Neutral antisite carbon on the silicon sublattice (C$_{Si}$) (site 2 of 6) in GeSi$_{6}$C$_{6}$Sn [Cm, monoclinic] (42-atom cell) was studied in DFT-PBE, where its average DOS within approximately ±0.4 eV of the Fermi level equals 0.113 states/eV per atom.

The (11-20) surface plane of KNaF$_{2}$ [R-3m, rhombohedral] (8.7 Å film) was studied in DFT-PBE, where its CBM depth below vacuum equals 1.05 eV.

Nitrogen at the sulfur position (N$_{S}$) (next to 3 Nb) in TaNbSeSTe$_{2}$ [P3m1, trigonal] (1 in 6) was studied in optB88-vdW, where its average DOS within approximately ±0.4 eV of the Fermi level equals 0.718 states/eV per atom.

Within DFT-PBE, the (100) surface plane of LaNiGa$_{2}$ [Cmmm, orthorhombic] (6.4 Å film) is found to have a surface energy γ of 1.13 J/m2.

Lead at the antimony position (Pb$_{Sb}$) (next to 2 Se and 4 Te) in SnGeSb$_{2}$Se$_{2}$Te$_{3}$ [Cm, monoclinic] (12.5% Pb) was studied in DFT-PBEsol, where its unit cell dimension a equals 13.36 Å, its lattice constant b equals 5.907 Å, its unit cell dimension c equals 9.282 Å, its average nearest-neighbor distance at the 6-coordinate dopant site equals 3.048 Å and its relative change in mean atomic volume equals 0.038 %.

Within PET-OMat-S (machine-learned potential), a neutral nitrogen-site vacancy (V$_{N}$) (next to 3 Hf and 3 Nb) in Hf$_{3}$Nb$_{2}$CN$_{4}$ [R-3m, rhombohedral] (40-atom cell, from the pure elements) is found to have a formation energy E$_{f}$ of 2.32 eV.

Within DFT-PBE, the (110) surface plane of TaNbC$_{2}$ [P4/mmm, tetragonal] (8.9 Å film) (remark: doubtful: it includes the strain energy of another functional's geometry) is found to have a surface energy γ of 1.40 J/m2.

The (110) surface plane of aluminium nitride [F-43m, cubic] (12.4 Å film) was studied in DFT-PBEsol, where its CBM depth below vacuum equals 3.01 eV. Measurements on AlN (P63mc) find an electron affinity of 1.9 eV.

Within PBE+D3(BJ), zirconium(IV) molybdate [P-3m1, trigonal] is found to have a unit cell dimension a of 5.924 Å, a unit cell dimension c of 5.830 Å, a density of 3.853 g/cm^3, a mean nearest-neighbour distance of 1.792 Å and an average interlayer spacing of 5.830 Å. Measurements on ZrMo2O8 (phase not stated) find a density of 3.9 g/cm³.

Within DFT-PBEsol, the (11-20) surface plane of NaMoO$_{2}$ [R-3m, rhombohedral] (4.2 Å film) is found to have an average DOS within approximately ±0.2 eV of the Fermi level of 0.613 states/eV per atom.

The (001) surface of WGeSi [Cmcm] (4.6 Å film) was studied in DFT-r2SCAN, where its electron work function equals 4.83 eV.

Within DFT-r2SCAN, the (10-10) surface plane of BaTaS$_{3}$ [P6$_{3}$/mmc, hexagonal] (5.9 Å film) (remark: doubtful: it includes the strain energy of another functional's geometry) is found to have a surface energy γ of 0.31 J/m2.

Within PBE+D3(BJ), a sheet of Bi2Sb4Se6Te3 [C2/m] (2 layers) is found to have an ionization potential of 5.22 eV.

Aluminum at the germanium position (Al$_{Ge}$) in alpha-quartz germanium oxide [P3$_{2}$21, trigonal] (16.7% Al) was studied in DFT-PBEsol, where its net spin magnetization integrated over the cell equals 1 μ_B and its highest spin moment of any atom equals 0.164 μ_B.

A 2D sheet of TaSSe [P6$_{3}$mc, hexagonal] (4 layers) was studied in SCAN, where its average DOS within approximately ±0.2 eV of the Fermi level equals 0.741 states/eV per atom.

Within DFT (LDA), tungsten at the niobium position (W$_{Nb}$) in rhombohedral LN [R3c, rhombohedral] (1 in 8) is found to have a calculated maximum gap around the Fermi energy of 2.615 eV and a calculated energy separation between the highest filled and lowest empty states of 0.000 eV. Experimentally, undoped LiNbO3 (R3c) has an optical gap of 3.7 eV (single crystal).

Within DFT (LDA), the (110) surface plane of cubic indium(III) nitride (5.4 Å film) is found to have an ionization potential of 5.50 eV.

Within DFT-PBE, the (001) surface plane of GaScO$_{3}$ [C2/m, monoclinic] (11.7 Å film) is found to have a CBM depth below vacuum of 4.06 eV.

BaSrAl$_{8}$ [C2/m, monoclinic] was studied in MACE-MPA-0 (machine-learned potential), where its arithmetic mean of the Voigt and Reuss shear moduli equals 28.15 GPa, its aggregate Young's modulus Y (VRH) equals 72.09 GPa, its ω$_{max}$(Γ) of the simulation cell equals 321.7 cm⁻¹, its isotropic Poisson ratio (VRH) equals 0.280, its polycrystalline P-wave velocity equals 5.375 km s⁻¹ and its transverse elastic wave velocity in the polycrystal equals 2.970 km s⁻¹.

Within DFT-r2SCAN, the (010) surface plane of ThWB$_{4}$ [Cmmm, orthorhombic] (4.8 Å film) is found to have a mean nearest-neighbour distance of 2.053 Å, a height difference between the highest and lowest nuclei in the film of 3.839 Å and a shortest interatomic contact of 1.776 Å.

Oxygen at the nitrogen position (O$_{N}$) (site 1 of 3) in GaSc$_{3}$N$_{4}$ [Pmmm, orthorhombic] (25% O) was studied in DFT-PBE, where its calculated maximum gap around the Fermi energy equals 0.850 eV and its calculated energy separation between the highest filled and lowest empty states equals 0.000 eV.

Within optB88-vdW, Pt$_{6}$GeGa$_{2}$ [P-6, hexagonal] is found to have an E$_{form}$ of -0.34 eV/atom.

Zinc at the indium position (Zn$_{In}$) in CuPt-ordered InGaAs$_{2}$ (under -1% of biaxial strain in the (0001) plane ({111} on the underlying cubic axes), 25% Zn) was studied in DFT-PBEsol, where its unit cell dimension a equals 4.118 Å, its unit cell dimension c equals 20.16 Å, its average nearest-neighbor distance at the 4-coordinate dopant site equals 2.438 Å and its relative change in mean atomic volume equals -1.784 %.

In substituting for Ti in TiSnSe4 [P-3m1] (1 in 4) was studied in PBE+D3(BJ), where its average DOS within approximately ±0.4 eV of the Fermi level equals 0.262 states/eV per atom.

Ge substituting for Ga in AlGaN2 [R-3m] (25% Ge) was studied in mBJ, where its calculated maximum gap around the Fermi energy equals 1.538 eV and its calculated energy separation between the highest filled and lowest empty states equals 0.000 eV.

Bi substituting for W (site 1 of 2) in NbW2MoS8 [P3m1] (1 in 6) was studied in PBE+D3(BJ), where its energy of substitution equals 5.35 eV.

Within DFT-PBE, a 2D sheet of α-tin(II) selenide [Pnma, orthorhombic] (2 layers) is found to have a CBM depth below vacuum of 3.57 eV. As measured, SnSe (orthorhombic (GeS-type, Pnma)) has an electron affinity of 4.03 eV ((100) face, photoemission plus optical absorption).

The (100) surface plane of TaNb$_{4}$Ru$_{5}$ [C2/m, monoclinic] (19.9 Å film) was studied in DFT-r2SCAN, where its surface energy γ equals 2.47 J/m2.

Within DFT-PBE, the (010) surface plane of molybdenum diphosphide [Cmc2$_{1}$, orthorhombic] (22.3 Å film) (remark: doubtful: it includes the strain energy of another functional's geometry) is found to have a surface energy γ of 1.28 J/m2.

Within AM05, monoclinic CDP [P2$_{1}$/m, monoclinic] is found to have an E$_{form}$ of -1.91 eV/atom. Experiment gives it a formation enthalpy of -374 kcal/mol (298 K).

NaBi$_{3}$ [Pm-3m, cubic] was studied in DFT-r2SCAN, where its unit cell dimension a equals 4.932 Å, its density equals 8.996 g/cm^3, its mean nearest-neighbour distance equals 3.487 Å and its average nearest-neighbor distance around Bi (CN = 12) equals 3.487 Å.

Within PET-MAD-S 1.6 (machine-learned potential), the (10-10) surface plane of Ru$_{2}$B$_{3}$ [P6$_{3}$/mmc, hexagonal] (5.0 Å film) is found to have a surface energy γ of 2.86 J/m2.